{"formula": "CsCl-type IrAl", "case": "+2.25% biaxial strain in the (110) plane", "xc": "DFT (PBEsol)", "atomic volume [Å³/atom]": 14}
{"formula": "Ir1 Pd1", "sg": "P4/mmm", "xc": "vdW-DF", "computed energy band gap [eV]": 0.0}
{"formula": "KTaF6", "sg": "R-3", "case": "on the lattice of TlTaF6", "xc": "DD-PBE0", "computed minimum direct band gap [eV]": 14.04}
{"formula": "H2 I1 La1", "sg": "R-3m", "xc": "r2SCAN+D3(BJ)", "computed energy band gap [eV]": 2.6}
{"formula": "Cd1 Pd7", "sg": "Fm-3m", "case": "+2.4% uniaxial strain along [110]", "xc": "MS-B86bl", "density of states N(E) averaged over approximately E_F ± 0.2 eV [states/eV per atom]": 1.409, "energy difference ΔE with respect to the unstrained lattice [meV per atom]": 2.770, "uniaxial stress σ (positive in tension) [GPa]": 2.352}
{"formula": "Cu3Ge (copper germanide)", "sg": "I4/mmm", "xc": "DFT (PBEsol)", "ρ_0λ within the basal plane [10⁻¹⁶ Ω m²]": 8.638, "out-of-plane (c-axis) ρλ product [10⁻¹⁶ Ω m²]": 11.92, "energy relative to the Pm-3m phase [meV per atom]": 0.34}
{"formula": "Na1 Nb1 S3", "sg": "R-3", "xc": "DFT (PBEsol)", "K_0 [GPa]": 34}
{"formula": "Au1 Pd1 Rh1 Zr1", "sg": "Pmmm", "case": "-0.8% uniaxial strain along [010]", "xc": "SOGGA", "density of states N(E) averaged over approximately E_F ± 0.2 eV [states/eV per atom]": 0.165, "Fermi-surface average of v_F [10⁵ m/s]": 3.969, "energy difference ΔE with respect to the unstrained lattice [meV per atom]": 0.634, "uniaxial stress σ (positive in tension) [GPa]": -1.583}
{"formula": "alpha-BFO", "xc": "DFT (PBEsol)", "atomic volume [Å³/atom]": 12, "experiment": "volume 12.36 Å³/atom (296 K, diffraction)"}
{"formula": "Co1 Mo1 N2", "sg": "P63/mmc", "xc": "DFT (r2SCAN)", "magnetic moment [μB/atom]": 0.7}
{"formula": "HfSn4S10", "sg": "C2/m", "xc": "rVV10", "min. optical phonon freq. at Γ (imag. as negative) [cm^-1]": 35.76}
{"formula": "Hf1 Mg1 Sb1", "sg": "P4/nmm", "xc": "hybrid DFT (HSE06)", "E_form [eV/atom]": -0.5}